Computed values

## Sr₃ZrTi₂O₉ [No. 65]
mBJ results
calculated band gap: 3.13 eV

## Ge2Si [Imma], (100) surface, 4.0 Å film, hydrogen-capped
HSE06@PBE results
calculated band gap: 2.86 eV

## Si₂GeN₄ [No. 11], (010) surface, slab thickness = 7.4 Å
HSE06@PBE results
calculated band gap: 2.34 eV

## ordered CdS₀.₂₅Se₀.₇₅ [No. 8], (010) surface, slab thickness = 4.3 Å
HSE06@PBE results
calculated band gap: 2.97 eV

## Mg2CdZnO4 [Cm], (010) surface, 6.7 Å film
WC results
calculated band gap: 1.81 eV

## WSi2, (0001) film, about 9 Å thick, with Cu for the outermost Si
r2SCAN meta-GGA results
calculated band gap: 0.00 eV

## zinc-blende GaN, (110) surface, slab thickness = 9.6 Å
DFT (PBEsol) results
calculated band gap: 1.59 eV
lab value: bulk GaN (zincblende, F-43m): band gap = 3.3 eV (low temperature)

## ZnSnSb2 [I-42d], (110) surface, 4.5 Å film
HSE06 hybrid DFT results
calculated band gap: 1.05 eV
lab value: bulk ZnSnSb2 (I-42d): band gap = 0.4 eV

## K₄CdP₂ [No. 166]
B3PW91 results
calculated band gap: 1.96 eV

## beta-Si₃N₄ [No. 176], (0001) surface, slab thickness = 7.3 Å
HSE06 hybrid DFT results
calculated band gap: 3.19 eV
lab value: bulk Si3N4 (amorphous): band gap = 5.0 eV (approximate value)

## Li2TaSbO6 [R-3]
DFT (PBE) results
calculated band gap: 2.94 eV

## WMo2CrN4 [P-3m1], (11-20) surface, 4.2 Å film
DFT-LDA results
remark: doubtful
calculated band gap: 0.00 eV

## α-Ga₂O₃ [No. 167]
HSE06@PBE results
calculated band gap: 3.96 eV
lab value: band gap = 5.1 eV (α, corundum)

## In₂BPSb₂ [No. 156], (112̄0) surface, slab thickness = 4.2 Å
DFT (PBE) results
calculated band gap: 1.12 eV

## ordered Sn₀.₀₅Ge₀.₀₅Si₀.₉ [No. 8]
SCAN results
calculated band gap: 0.38 eV

## BaPbSO₅ [No. 8]
DFT (PBEsol) results
calculated band gap: 3.41 eV

## Re₃S₄Cl [No. 2]
PBE+D3(BJ) results
calculated band gap: 1.19 eV

## hexagonal diamond Si [No. 194], (112̄0) surface, 7.7 Å thick hydrogen-passivated film
HSE06@PBE results
calculated band gap: 2.33 eV
lab value: bulk Si (4-layer polytype, P63/mmc): band gap = 1.2 eV (optical transmission)

## Y2AgAuTi4O12 [Pm]
HSE06 hybrid DFT results
calculated band gap: 2.75 eV

## Ta₂O₅ [No. 59], (010) surface, slab thickness = 19.5 Å
PBE0@PBE results
calculated band gap: 3.53 eV
lab value: bulk Ta2O5 (phase not stated): band gap = 3.9 eV

## TaWS₂Se₂ [No. 8], 2D form, 1 monolayer
r2SCAN meta-GGA results
calculated band gap: 0.00 eV

## alpha-GeTe [R3m], (11-20) surface, 6.2 Å film
HSE06@PBE results
calculated band gap: 0.82 eV
lab value: bulk GeTe (distorted rock salt, R3m): band gap = 0.6 eV

## In₂Al₃As₂P₃ [No. 8]
HSEsol results
calculated band gap: 1.61 eV

## SrPtAs [No. 194]
DFT-LDA results
calculated band gap: 0.00 eV
lab value: band gap = 0 eV (a metal, no gap)